Formula & Symmetry & Case & Method & Remark & Highest zone-center phonon [cm⁻¹] & measured \\
\hline
LiLuNiSn & F-43m & +2% biaxial strain in the (001) plane, other dimensions held & HSE06 & without LO-TO splitting & 365 & - \\
Ca$_{2}$ZrSnN$_{4}$ & No. 10 & at 2 gigapascals & PBEsol & without LO-TO splitting & 615 & - \\
BaSrAl$_{4}$S$_{4}$Se$_{4}$ & No. 21 & at 6 gigapascals & PBEsol & without LO-TO splitting & 504 & - \\
BaSr$_{2}$CaSe$_{4}$ & No. 65 & biaxial ε$_{∥}$ = -1.5%, (010) plane & PBEsol & without LO-TO splitting & 210 & - \\
Ni$_{6}$SiSb & No. 123 & - & HISS & without LO-TO splitting & 326 & - \\
BaAgAsO$_{4}$ & No. 63 & - & PET-OMat-S (machine-learned potential) & without LO-TO splitting & 770 & - \\
Ba$_{2}$CdSeO$_{6}$ & No. 225 & - & PBEsol & without LO-TO splitting & 675 & - \\
rutile TiO$_{2}$ & No. 136 & - & r2SCAN+D3(BJ)-ATM & without LO-TO splitting & 818 & highest zone-centre phonon 826 cm⁻¹ (rutile, Raman) \\
MgSc$_{2}$Se$_{4}$ & No. 121 & - & LDA & without LO-TO splitting & 305 & - \\
Ba2MgF6 & I4/mmm & - & PBEsol & without LO-TO splitting & 534 & - \\
GaAl6As7 & I-4m2 & - & PET-OMat-S (machine-learned potential) & without LO-TO splitting & 384 & - \\
WNi$_{2}$ & No. 71 & - & SevenNet-l3i5 (machine-learned potential) & without LO-TO splitting & 227 & - \\
Ag3CuIn2 & Pm & +1.5% shear strain between [001] and [010] & PBEsol & without LO-TO splitting & 180 & - \\
Ni$_{2}$VPO$_{7}$ & No. 8 & - & HSE06 & without LO-TO splitting & 1095 & - \\
Mg$_{4}$SnSe$_{2}$Te$_{3}$ & No. 160 & (0001) biaxial strain, ε$_{∥}$ = +2%, ε$_{⊥}$ = 0 & PET-OMat-S (machine-learned potential) & without LO-TO splitting & 264 & - \\
trigonal Se & P3121 & - & HSE06+D3 & without LO-TO splitting & 265 & highest zone-centre phonon 237 cm⁻¹ (trigonal, A1 Raman) \\
D019 Fe$_{3}$Ga & - & biaxial ε$_{∥}$ = +1.6%, (10$\bar{1}$0) plane & PET-OMat-S (machine-learned potential) & without LO-TO splitting & 280 & - \\
AgSc2AsSe2 & I-4m2 & on the lattice of AgGa2AsSe2 & r2SCAN & without LO-TO splitting & 342 & - \\
TiRh$_{5}$ & No. 65 & - & HSE06 & without LO-TO splitting & 270 & - \\
La2PdIrIn4 & Amm2 & - & HSE06 & without LO-TO splitting & 154 & - \\
WPd$_{2}$ & No. 71 & - & r2SCAN & without LO-TO splitting & 224 & - \\
MnFeAuAl$_{3}$ & No. 139 & - & PET-OMat-S (machine-learned potential) & doubtful: it relaxed to a cell whose proportions differ from the given one's by over 8%; without LO-TO splitting & 358 & - \\
CsRb2KH4 & P4/mmm & -1.5% biaxial strain in the (001) plane & N12 & without LO-TO splitting & 728 & - \\
NbS & No. 187 & biaxial ε$_{∥}$ = +2%, (10$\bar{1}$0) plane & HSE06 & without LO-TO splitting & 359 & - \\
In$_{4}$P$_{3}$N & No. 8 & - & r2SCAN & without LO-TO splitting & 466 & - \\
Ba5Sb4O15 & P-3m1 & - & r2SCAN & without LO-TO splitting & 756 & - \\
Na2YBiTe4 & P2/m & -2% biaxial strain in the (100) plane & r2SCAN & without LO-TO splitting & 178 & - \\
ScIn$_{3}$Ga$_{2}$N$_{6}$ & No. 156 & - & HSE06 & without LO-TO splitting & 707 & - \\
Zn$_{2}$GaAl & No. 12 & - & PBEsol & without LO-TO splitting & 268 & - \\
Pd$_{2}$SSe & No. 115 & - & r2SCAN & without LO-TO splitting & 382 & - \\
SrCoRuGe$_{2}$ & No. 119 & - & HISS & without LO-TO splitting & 326 & - \\
MgHg$_{3}$S$_{2}$Te$_{2}$ & No. 38 & - & r2SCAN & without LO-TO splitting & 307 & - \\